Computed values

Crystal	Symmetry	Case	Functional	Remark	Result	expt.
monoclinic Nb6CP2	C2/m, monoclinic	neutral Nb vacancy defect (Vac_Nb) (14-fold site), 27 atoms per supercell	GGA-PBEsol	-	electronic density of states near the Fermi level (within about 0.4 eV) 0.491 states/eV per atom	-
MgVRu2	P4/mmm	-	GGA-PBEsol	-	electronic density of states near the Fermi level (within about 0.2 eV) 0.689 states/eV per atom; mean Fermi velocity ⟨vF⟩ 3.780 10⁵ m/s; Voigt–Reuss–Hill shear modulus 84.85 GPa; VRH-averaged elastic modulus E 219.8 GPa; C11 339.0 GPa; C12 136.7 GPa	-
trigonal TiTa2C3	P-3m1, trigonal	neutral C vacancy defect (Vac_C) (site 3 of 4), 48-site supercell, all Δμ = 0 relative to the elemental phases	r2SCAN+SOC	-	defect formation enthalpy ΔHf 1.10 eV	-
tetragonal RbCl2 (100) surface	I4/mmm, tetragonal	t_film = 4.5 Å	HISS	-	calculated minimum vertical band gap 4.626 eV	-
orthorhombic PtPdF8	Imm2, orthorhombic	-	SevenNet-0 (machine-learned potential)	-	heat of formation -1.14 eV per atom	-
orthorhombic nickel monosilicide	Pmmn, orthorhombic	Sn-for-Si substitution (Sn_Si), 1/16 substitution	GGA-PBEsol	-	substitution energy 1.81 eV	-
monoclinic AlW2NbN4	Pm, monoclinic	neutral N vacancy defect (Vac_N) (site 2 of 4), 32-site supercell, all Δμ = 0 relative to the elemental phases	rev-vdW-DF2	doubtful: it includes the strain energy of another functional's geometry	defect formation enthalpy ΔHf 1.49 eV	-
monoclinic Zn2HgCd3Te6	Pm, monoclinic	Sb-for-Te substitution (Sb_Te) (next to 1 Cd and 3 Zn), 1/12 substitution	TPSS	doubtful: it includes the strain energy of another functional's geometry	substitution energy 1.48 eV	-
rhombohedral Ga4N3P (11-20) surface	R3m, rhombohedral	t_film = 8.3 Å	r²SCAN	-	surface energy per unit area 0.92 J/m²	-
cubic ordered Na0.25Li0.75CaTlSn	P-43m, cubic	-	HSE	-	calculated electronic band gap 0.26 eV	-
Mg4HfZr3Rh4Ga4	P-43m	-	rSCAN	-	calculated electronic band gap 0.00 eV	-
fergusonite lanthanum niobate	C2/c, monoclinic	Ru-for-Nb substitution (Ru_Nb), x_Ru = 25%	HSE	doubtful	calculated largest energy gap near the Fermi level 1.856 eV	LaNbO4 (C2/c): optical gap = 4.35 eV (from a fit that allows for excitons, at an unstated temperature, by diffuse reflectance, on a powder)
monoclinic BiSnCuTe3	P21/m, monoclinic	-	GGA-PBEsol	-	a 9.189 angstrom; b 4.250 angstrom; unit cell dimension c 9.274 angstrom; density ρ 7.282 g/cc; mean distance to the closest neighbouring atom 2.883 angstrom; conventional-cell β 102.9 degrees	-
A15 niobium-germanium	Pm-3n, cubic	Sc-for-Nb substitution (Sc_Nb), x_Sc = 16.7%	WC	-	electronic density of states near the Fermi level (within about 0.4 eV) 1.149 states/eV per atom	-
CdAl4AsP3S	Pm	-	MS0	-	calculated electronic band gap 2.07 eV	-
ZrCo4Ge6	I-42m	(001) surface, 4.3 Å film	GGA-PBEsol	-	surface energy per unit area 1.67 J/m²	-
tetragonal GaPdLaN	P4/nmm, tetragonal	-	r2SCAN+SOC	-	electronic density of states near the Fermi level (within about 0.4 eV) 0.328 states/eV per atom	-
zircon gadolinium vanadate (100) surface	-	t_film = 3.6 Å	GGA-PBEsol	-	surface energy per unit area 0.61 J/m²	-
rhombohedral Zn2Au4LaMg	R-3m, rhombohedral	-	r2SCAN-L	-	electronic density of states near the Fermi level (within about 0.2 eV) 0.426 states/eV per atom	-
orthorhombic InAlCuSc	Pmmm, orthorhombic	-	HSE	-	electronic density of states near the Fermi level (within about 0.4 eV) 0.446 states/eV per atom	-
α-cristobalite GeO2	P41212	-	HSE	-	atomic volume 15.6 Å^3/atom	GeO2 (P42/mnm): volume = 9.26 Å³/atom (diffraction)
monoclinic ordered BaSrZn0.5Hg0.5Bi2	Cm, monoclinic	-	GGA-PBEsol	-	atomic volume 35.0 Å^3/atom	-
monoclinic zirconium ditelluride	C2/m, monoclinic	-	MACE-MPA-0 (machine-learned potential)	-	Voigt–Reuss–Hill shear modulus 30.51 GPa; VRH-averaged elastic modulus E 78.03 GPa; νH 0.279; vL (polycrystal) 3.714 km/s; shear sound speed (polycrystalline) 2.056 km/s; θD from the mean sound velocity 228.5 K	-
hexagonal AlNiEr	P-62m, hexagonal	-	BEEF-vdW	-	electronic density of states near the Fermi level (within about 0.2 eV) 1.818 states/eV per atom; DOS spin polarization near EF -64.91 %; largest atomic spin magnetic moment 2.546 μ_B	-